antiperovskite CdCNi3: calculated and measured properties

Lattice constant a. Calculations give 3.811 Å with GGA-PBEsol and 3.861 Å with GGA-PBE. Measurements give 3.844 Å (powder).

Band gap. Calculations give 0.00 eV with r²SCAN+rVV10, 0.00 eV with WC, 0.00 eV with GGA-PBEsol, 0.00 eV with optB88-vdW, 0.00 eV with TPSS, 0.00 eV with LAK, 0.00 eV with revPBE, 0.00 eV with AM05, 0.00 eV with LDA, 0.00 eV with GGA-PBE and 0.00 eV with r²SCAN. In the lab it is 0 eV (cubic anti-perovskite, a metal, no gap).

Debye temperature. Calculations give 433 K with PET-OMAD-S (machine-learned potential) and 422.2 K with GGA-PBEsol. Measurements give 352 K (cubic anti-perovskite).